With AM05, we obtain for AgInTeSe in Pmm2 a calculated band gap Eg of 0.0 eV. With HSE06@PBE, we obtain for a (100)-oriented surface of HfO₂ (hafnia) in P4₂/nmc (film thickness 7.1 Å) a calculated band gap Eg of 5.6 eV. Experiment gives bulk HfO2 (amorphous) a band gap of 5.7 eV (electron energy loss spectroscopy). Calculations on a (110)-oriented surface of AgGaO₂ (silver gallium oxide) in I-42d (film thickness 7.2 Å) with DFT (PBEsol) yield a calculated band gap Eg of 0.7 eV. Experimentally, bulk AgGaO2 (α, delafossite, R-3m) has a band gap of 2.38 eV. With HSE06@PBE, we obtain for the ordered In₀.₅Ga₀.₅P(100) surface in Pmn2₁ (film thickness 4.0 Å) a calculated band gap Eg of 2.7 eV. In the lab, bulk In0.5Ga0.5P (alloy, F-43m) shows a band gap of 1.9 eV (295 K).